Simulation summary

monoclinic HfZrTi₂S₈ (Pm) (-1.2% biaxial strain in the (001) plane) was studied in GFN1-xTB (tight binding) (remark: doubtful: it relaxed to a cell whose proportions differ from the given one's by over 8%), where its electron effective mass equals 3.57 mₑ. Within r2SCAN meta-GGA, monoclinic Y₃Sc₄N₇ (C2/m) (C2/m order with 52% unlike pairs) is found to have a crystallographic density D_x of 5.007 g cm⁻³, an average nearest-neighbor distance of 2.270 Å, a cell length a of 14.43 Å, a b-axis length of 3.318 Å, a unit-cell edge length c of 8.142 Å and a β (conventional cell) of 112.1 °. Within r2SCAN meta-GGA, rock-salt ZrN (+3% biaxial strain in the (001) plane, other dimensions held) is found to have a N(E) within ~0.2 eV of E_F of 0.347 states/eV per atom, an average v_F of 9.768 10⁵ m/s, a strain energy per atom of 41.03 meV/atom and an average in-plane stress (σ_xx + σ_yy)/2 (tensile > 0) of 16.60 GPa. Sr2RuSnO6 (C2/m) (+2% biaxial strain in the (100) plane, other dimensions held) was studied in GGA-PBE, where its N(E) within ~0.2 eV of E_F equals 0.507 states/eV per atom, its electron spin polarization in an energy window around E_F equals -99.81 %, its largest atomic spin magnetic moment equals 1.408 μB and its average in-plane stress (σ_xx + σ_yy)/2 (tensile > 0) equals 6.310 GPa. rhombohedral Sn₃Ge₄Se₄Te₃ (R3m) (+0.8% biaxial strain in the (0001) plane) was studied in SevenNet-0 (machine-learned potential), where its strain energy per atom equals 0.747 meV/atom and its average in-plane stress (σ_xx + σ_yy)/2 (tensile > 0) equals 0.527 GPa. RuAl3 (P-6m2) was studied in GGA-PBEsol, where its crystallographic density D_x equals 5.005 g cm⁻³, its average nearest-neighbor distance equals 2.600 Å, its cell length a equals 2.884 Å, its unit-cell edge length c equals 8.382 Å and its mean distance d_avg of the 6 nearest atoms from the Ru site equals 2.521 Å. Within GGA-PBE, tetragonal Fe₂Co₂N (P4/mmm) (at 10 GPa) is found to have a N(E) within ~0.2 eV of E_F of 0.876 states/eV per atom and a largest atomic spin magnetic moment of 2.123 μB. tetragonal Ca₂ZrTiO₆ (I4/m) was studied in GGA-PBEsol, where its average volume per atom equals 12 Å³/atom. tetragonal CdSnS₂ (P4mm) was studied in LDA (VWN), where its average v_F equals 3.781 10⁵ m/s. An atomically thin sheet of BiInSb₂Te₆ was studied in DFT-LDA, where its formation energy from the elements equals -0.1 eV/atom. Within DFT-LDA, trigonal Ti₃Nb₃C₄ (P3m1) is found to have a cell length a of 3.067 Å, a unit-cell edge length c of 15.03 Å, a crystallographic density D_x of 6.381 g cm⁻³ and an average nearest-neighbor distance of 2.106 Å. rhombohedral InAlO₃ (R3m) was studied in DFT-LDA, where its formation energy from the elements equals -2.8 eV/atom. trigonal AuGaTe₂ (P3m1) (-1% biaxial strain in the (0001) plane) was studied in DFT-LDA, where its average volume per atom equals 29 Å³/atom. Within SevenNet-l3i5 (machine-learned potential), Si5C7 (Cm) is found to have a frequency of the lowest Γ-point optical mode (negative values denote imaginary frequencies) of -129.7 cm-1. When unstrained CrSi (B20 (FeSi type), P213) is measured, a = 4.62 Å. When unstrained CrSi (P213) is measured, the density is 5.43 g/cm³ (pycnometry). B20 CrSi (+1.5% uniaxial strain along [111]) was studied in GGA-PBEsol, where its cell length a equals 4.559 Å, its crystallographic density D_x equals 5.613 g cm⁻³, its average nearest-neighbor distance equals 2.291 Å, its d_min(Si–first shell) equals 2.285 Å, its maximum distance from Si to its first-shell neighbors equals 2.847 Å and its average lateral strain equals -0.363 %. Experimentally, Cu2O (Pn-3m) has a shear modulus of 10.3 GPa (single crystal, ultrasonic), a Young's modulus of 30.1 GPa, a C11 of 116.5 GPa (pulse-echo), a C12 of 105 GPa (cuprite, simple cubic, quoted earlier experiment) and a C44 of 13.6 GPa (cuprite, 293 K). Within DFT-LDA, Cu2O (Pn-3m) is found to have an isotropic shear modulus μ (Hill approximation) of 3.55 GPa, an E_VRH of 10.55 GPa, an elastic constant C11 of 160.7 GPa, an elastic constant C12 of 144.3 GPa and an elastic constant C44 of 1.86 GPa.